r2SCAN meta-GGA predicts that YCu2Sn2 (P4/nmm) (+2% biaxial strain in the (001) plane) has a volume per atom of 20.6 Å³/atom.

DFT (PBEsol) gives Ta3CrAl2C2 (P3m1) (under biaxial strain of +1% in the (0001) plane) a volume per atom of 13.5 Å³/atom.

DFT (PBEsol) gives PtRhNiAl3 (P4mm) (+1.2% strain applied along the [110] axis) a volume per atom of 13.1 Å³/atom.

DFT (PBEsol) predicts that Zr4Ti4CuAg3 (I4mm) has a volume per atom of 18.1 Å³/atom.

SevenNet-l3i5 (machine-learned potential) gives MoIrNi (P21/m) (under biaxial strain of -1% in the (001) plane) (remark: doubtful: it relaxed to a cell whose proportions differ from the given one's by over 8%) a volume per atom of 13.6 Å³/atom.

r2SCAN meta-GGA predicts that WAlO4 (Cmmm) (-1.5% uniaxial strain along [010]) has a volume per atom of 9.8 Å³/atom. Experimentally, unstrained WAlO4 (C2/m) has a volume of 9.78 Å³/atom (diffraction).

r2SCAN meta-GGA gives Al13P2 (R-3m) a volume per atom of 24.3 Å³/atom.

PET-OMat-S (machine-learned potential) predicts that V2Te (C2/m) has a volume per atom of 17.8 Å³/atom.

DFT (PBEsol) predicts that PdLi6 (R-3m) has a volume per atom of 16.1 Å³/atom.

DFT (PBEsol) predicts that Ti5Ir3 (Im-3m) has a volume per atom of 14.7 Å³/atom.

PET-OMAD-S+D3(BJ) (machine-learned potential) predicts that Bi2Te3 (P-3m1) (under biaxial strain of -1% in the (0001) plane) has a volume per atom of 31.7 Å³/atom. Measurements on unstrained Bi2Te3 (R-3m) find a volume of 33.95 Å³/atom (diffraction).

DFT (PBEsol) predicts that Pd2Si3 (P-4c2) has a volume per atom of 15.1 Å³/atom.

r2SCAN meta-GGA gives body-centered tetragonal NbO2 (I41/a) (under biaxial strain of -0.5% in the (001) plane) a volume per atom of 11.7 Å³/atom. In the lab, unstrained NbO2 (I41/a) shows a volume of 11.69 Å³/atom (diffraction).

PET-OMat-S (machine-learned potential) predicts that TiNiGe (P-6m2) has a volume per atom of 13.9 Å³/atom.

PET-OMAD-S (machine-learned potential) predicts that In5AlAs4Sb2 (P3m1) has a volume per atom of 29.3 Å³/atom.

HSE06 hybrid DFT gives FePdNi6 (P4/mmm) (remark: doubtful) a volume per atom of 11.7 Å³/atom.

r2SCAN meta-GGA gives Sc6SnGeO4 (C2/m) a volume per atom of 14.2 Å³/atom.

DFT (PBEsol) predicts that Ni5AgCu4In2 (Cm) has a volume per atom of 12.7 Å³/atom.

rev-vdW-DF2 gives In3B3N4P2 (Amm2) a volume per atom of 15.6 Å³/atom.

DFT-LDA gives Li2CdSi (Fm-3m) a volume per atom of 14.7 Å³/atom.

r2SCAN+rVV10 gives MgSn2Br6 (C2/m) a volume per atom of 30.6 Å³/atom.

DFT (PBEsol) gives Al2B2P3As (P3m1) a volume per atom of 16.2 Å³/atom.

PET-OMat-S (machine-learned potential) gives InMnVF6 (P312) a volume per atom of 17.7 Å³/atom.

HSE06 hybrid DFT gives antifluorite Be2Si a volume per atom of 12.2 Å³/atom.